formula, space group, system, theory, remark, result, experiment
LuReNiAl, F-43m, +3.6% biaxial strain in the (001) plane, DFT (PBEsol), -, volume per atom 16 A^3/atom, -
Zr2SiAs, Pmn21, -, DFT (PBEsol), -, heat of formation -1.0 eV/atom, -
HfSiC₂, P6₃mc, (0001) plane strained biaxially by -0.75%, DFT (PBEsol), -, relative change in the (0001) interplanar spacing 0.692 %, -
δ-WN, P6̄m2, (0001) plane strained biaxially by +2%, DFT (PBE), -, average DOS within approximately ±0.2 eV of the Fermi level 0.530 states/eV per atom; Fermi velocity averaged over the Fermi surface 6.755 10⁵ m/s; mean in-plane normal stress in the tension-positive convention 11.33 GPa, -
ordered MoS₀.₂₅Se₁.₇₅, P3m1, "-1.5% (0001) biaxial strain, out-of-plane dimension fixed", PBE+D3(BJ), -, theoretical smallest direct gap 1.180 eV, -
Ba₂SrTi₃O₉, P4mm, -, HSE06 hybrid DFT, -, theoretical bandgap 3.3 eV, -
CoNi2Si6, Immm, -2% uniaxial strain along [010], DFT-LDA, -, average DOS within approximately ±0.2 eV of the Fermi level 0.159 states/eV per atom, -
LiIrAl2, Fm-3m, -, DFT (PBEsol), -, volume per atom 14 A^3/atom, volume 13.54 Å³/atom (diffraction)
LiSbTe₂, P3̄m1, -, vdW-DF-cx, -, lowest optical-branch frequency at the BZ center (negative for an imaginary mode) 68.32 cm-1, -
CoCrGe₂, P2₁, -3% [001] uniaxial strain, DFT (PBE), -, total magnetic moment per atom 0.2 μ_B/atom, -
CuInSn, P3m1, -, DFT (PBEsol), -, average DOS within approximately ±0.2 eV of the Fermi level 0.358 states/eV per atom; Fermi velocity averaged over the Fermi surface 10.59 10⁵ m/s, -
SnSeTe, -, free-standing 2D crystal, DFT (PBEsol), -, average nearest-neighbour interatomic distance 2.849 Å; separation of the outermost nuclei along the surface normal 4.023 Å; unit cell dimension a 3.657 Å; average Sn-site bond length (6 nearest neighbors) 2.926 Å, -
GeSi₂N₄, R3m, "+3% strain along [0001], no Poisson relaxation", DFT-LDA, -, theoretical smallest direct gap 2.093 eV, -
PdPtGeSi, Pmn2₁, -, PW91, doubtful: it includes the strain energy of another functional's geometry, heat of formation -0.5 eV/atom, -
Cr2Ag5O6, P-31m, -, PBE+U, -, unit cell dimension a 5.580 Å; lattice constant c 6.253 Å, -
3C-SiC, F-43m, -, WC, -, theoretical smallest direct gap 4.484 eV, "smallest direct gap 6.0 eV (3C, 298 K)"
ordered Cd₀.₂Hg₀.₈Se, I4̄m2, -, PET-MAD-S 1.6 (machine-learned potential), -, volume per atom 30 A^3/atom, -
α-Si₃N₄, -, -1.2% [0001] uniaxial strain, DFT (PBE), -, strain energy Es 1.918 meV/atom; stress along the uniaxial loading direction (positive for tension) -4.678 GPa, -
A15 Mo₃Si, Pm3̄n, -, DFT (PBEsol), -, heat of formation -0.4 eV/atom, "formation enthalpy -125 kJ/mol (give or take 0.016, at 298 K, by combustion calorimetry)"
Cd2SnGeO6, R3, -, MACE-MPA-0 (machine-learned potential), -, bulk modulus B0 153 GPa, -
Ge, -, -, SevenNet-l3i5 (machine-learned potential), -, Vickers hardness HV from an empirical formula 4.054 GPa; longitudinal wave velocity of the polycrystalline aggregate 4.347 km s⁻¹; transverse elastic wave velocity in the polycrystal 2.300 km s⁻¹; elastic-constant Debye temperature TD 266.2 K, "Vickers hardness 780 kgf/mm² (diamond), longitudinal speed of sound 5400 m/s, transverse speed of sound 3.18 km/s (298 K, quasi-isotropic), Debye temperature 370 K (diamond structure, approximate value)"
TaCrP₂, P3m1, -, DFT (PBE), -, heat of formation 0.0 eV/atom, -
AlCl3, R-3c, -, DFT-LDA, -, bulk modulus B0 54 GPa, -
MnP-type CrP, Pnma, -, DFT-LDA, -, average DOS within approximately ±0.2 eV of the Fermi level 0.886 states/eV per atom, -